M-yttrium niobate; r2SCAN; shear modulus (Hill average): 64.81 GPa; Young's modulus (Hill average): 170.3 GPa; highest zone-centre vibration of the computed cell: 812.1 cm⁻¹; Poisson's ratio (Hill average): 0.314; longitudinal speed of sound in a polycrystal: 6.571 km/s; transverse speed of sound in a polycrystal: 3.424 km/s
orthorhombic SnTiS2Se2 (space group Imm2); PBEsol; elastic Debye temperature: 238.5 K
MgCd2S2Se (space group I-4m2), +0.8% biaxial strain in the (001) plane; r2SCAN (remark: without LO-TO splitting); highest zone-center phonon: 336 cm⁻¹
tetragonal Ga4SiGeS2 (space group I-4); HSE06; density: 4.186 g/cm³; mean distance to the nearest neighbour: 2.408 Å; lattice constant a: 5.577 Å; lattice constant c: 11.32 Å; mean distance from Ge to its 4 nearest neighbours: 2.417 Å; mean distance from Si to its 4 nearest neighbours: 2.388 Å
Ba2TcH7 (space group Cm), +4.5% shear strain between [001] and [010]; r2SCAN (remark: doubtful: the cell may not be fully relaxed; without LO-TO splitting); highest zone-center phonon: 1942 cm⁻¹
monoclinic KBr2 (space group C2/m), +3% biaxial strain in the (100) plane; AM05 (remark: without LO-TO splitting); highest zone-center phonon: 207 cm⁻¹
tetragonal GaScN2 (space group P4/nmm), on the lattice of ScInN2; HSE06; computed band gap: 1.9 eV
monoclinic AgYS2 (space group P2/m); PBEsol; electron effective mass: 0.57 electron masses
tetragonal GaAsS4 (space group I-4); AM05; volume: 25 Å³ per atom
trigonal W2Se3Te (space group P3m1); M06-SX; computed band gap: 1.4 eV
ZrNbAl4 (space group P6/mmm); PBEsol; density of states within about 0.4 eV of the Fermi level: 0.728 states/eV per atom; highest zone-centre vibration of the computed cell: 397.9 cm⁻¹
hexagonal CuIn (space group P6_3/mmc); SCAN; density of states within about 0.2 eV of the Fermi level: 0.420 states/eV per atom; mean Fermi velocity: 10.60 10⁵ m/s
trigonal NbSTe (space group P3m1), on the lattice of VSTe; PBEsol; density of states within about 0.2 eV of the Fermi level: 0.792 states/eV per atom
rhombohedral In2AlLaO6 (space group R-3); HSE06; computed band gap: 4.2 eV
orthorhombic W5Ta (space group Cmmm), -2.4% uniaxial strain along [001]; PBEsol; volume: 16 Å³ per atom
hexagonal LuKO2 (space group P6_3/mmc); r2SCAN+D3(BJ)-ATM; volume: 15 Å³ per atom
tetragonal V3HfN4 (space group I4/mmm); GFN1-xTB (tight binding); elastic constant C11: 297.8 GPa; elastic constant C12: 161.5 GPa; elastic constant C13: 147.8 GPa; elastic constant C33: 333.7 GPa; elastic constant C44: -5.34 GPa
monoclinic Zn2Au3 (space group C2/m); LDA; computed band gap: 0.0 eV
hexagonal AgSrAs (space group P-6m2); PET-OMat-S (machine-learned potential); volume: 26 Å³ per atom; vs experiment: AgSrAs (P63/mmc): volume 24.55 Å³/atom (diffraction)
trigonal Nb2Ta2CN (space group P3m1), +2% biaxial strain in the (11-20) plane; PBEsol; lowest optical phonon at the zone centre (negative if imaginary): 66.24 cm⁻¹
Mg4S3Te (space group R3m); PBEsol; volume: 25 Å³ per atom
tetragonal TiTe4 (space group P4/mcc); PBEsol; density of states within about 0.2 eV of the Fermi level: 0.265 states/eV per atom; shear modulus (Hill average): 22.86 GPa; Young's modulus (Hill average): 56.75 GPa; elastic constant C11: 88.38 GPa; elastic constant C12: 16.02 GPa; elastic constant C13: 22.83 GPa
Ir5InAl4 (space group P4/mmm); HSE06 (remark: doubtful: it includes the strain energy of another functional's geometry); formation energy: -1.0 eV per atom
orthorhombic B3AlP3As (space group Pmm2); PBEsol; bulk modulus: 131 GPa